Compound  Space group  Case  Theory  Result  lab value
CaTh2N3  P-3m1  -  r2SCAN+rVV10  enthalpy of formation -1.71 eV per atom  -
rock-salt praseodymium(III) nitride  Fm-3m  -  DFT (r2SCAN)  atomic volume 17.7 Å^3/atom  volume 17.12 Å³/atom (diffraction)
1T-MnSe2  P-3m1  -  DFT (r2SCAN)  enthalpy of formation -0.68 eV per atom  MnSe2 (Pa-3): formation enthalpy -180.5 kJ/mol, or -0.6236 eV/atom (single crystal, 298.15 K, recalculated from 630-760 K with estimated heat capacity, emf)
RbReO3  Cmmm  (010) surface  DFT (r2SCAN)  work function Φ 1.29 eV  -
Tl4RhRu3O14  Pmma  -  DFT (r2SCAN)  atomic volume 12.1 Å^3/atom  -
B2 FeCo  Pm-3m  -  DFT (r2SCAN)  incompressibility 201 GPa  bulk modulus 188 GPa (300 K)
Ba9Pd6O2(01-15)  R3  -  DFT (r2SCAN)  γ_surf 0.54 J/m2  -
Ca2ZrSnN4  P2/c  -  r2SCAN+D3  atomic volume 13.1 Å^3/atom  -